{"compound": "In2S3", "space_group": "C2/m", "method": "LDA", "V/N [Å^3/atom]": 22.0, "experiment": "In2S3 (R-3c): volume = 21.83 Å³/atom (diffraction)"}
{"compound": "Pt₇Al", "space_group": "#225", "system": "at the lattice parameters of Ir₇Al", "method": "PBEsol", "resistivity ρ at 300 K [micro-ohm cm]": 10.4}
{"compound": "hcp Hf", "space_group": "P63/mmc", "system": "+1% biaxial strain in the (10-10) plane, other dimensions held", "method": "r2SCAN", "resistivity ρ at 300 K [micro-ohm cm]": 28.7, "experiment": "unstrained Hf (P63/mmc): resistivity = 35.5 μΩ cm (polycrystal, 293 K, arc-melted crystal bar, interpolated between measured temperatures)"}
{"compound": "HfCo₂Au", "space_group": "#123", "method": "BLYP", "DOS near EF (about ±0.2 eV) [states/eV per atom]": 0.655, "mean carrier speed at the Fermi energy [10⁵ m/s]": 2.243, "electron spin polarization in an energy window around EF [%]": -88.79, "largest atomic spin magnetic moment [μB]": 0.553}
{"compound": "WRuAl", "space_group": "#151", "system": "at the lattice parameters of WCuAl", "method": "mBEEF", "DOS near EF (about ±0.2 eV) [states/eV per atom]": 0.664}
{"compound": "Sn₂PbSi", "space_group": "#122", "method": "LDA", "V/N [Å^3/atom]": 30.0}
{"compound": "KAuCdS₂", "space_group": "#13", "method": "MACE-MPA-0 (machine-learned potential)", "remark": "doubtful: it relaxed to a cell whose proportions differ from the given one's by over 8%; without LO-TO splitting", "top zone-centre optical mode [cm⁻¹]": 322}
{"compound": "TaTiWMo", "space_group": "F-43m", "method": "PBEsol", "V/N [Å^3/atom]": 15.9}
{"compound": "Ca₃Sc₄O₉", "space_group": "#148", "method": "PBEsol", "Debye temperature ΘD from the average sound velocity [K]": 606.8}
{"compound": "Ga₆P₂As₃Sb", "space_group": "#115", "method": "r2SCAN", "crystal density [g/cm^3]": 5.015, "mean distance to the closest neighbouring atom [angstrom]": 2.438, "length of lattice vector a [angstrom]": 4.012, "unit-cell edge length c [angstrom]": 17.00, "mean distance d_avg of the 4 nearest atoms from the Ga site [angstrom]": 2.458}
{"compound": "Hf₃ZrPd₂", "space_group": "#99", "method": "PBEsol", "resistivity–mean free path product in the basal plane [10⁻¹⁶ Ω m²]": 11.87, "ρ0 × λ (∥ c) [10⁻¹⁶ Ω m²]": 15.19, "νH": 0.317, "longitudinal acoustic velocity (polycrystalline average) [km/s]": 4.291, "aggregate shear-wave velocity VS [km/s]": 2.221, "Debye temperature ΘD from the average sound velocity [K]": 277.6}
{"compound": "CsRb2InBr4", "space_group": "P2/m", "method": "PBEsol", "arithmetic mean of the Voigt and Reuss shear moduli [GPa]": 6.46, "Hill Young's modulus EH [GPa]": 16.97, "νH": 0.314, "longitudinal acoustic velocity (polycrystalline average) [km/s]": 2.497, "aggregate shear-wave velocity VS [km/s]": 1.302}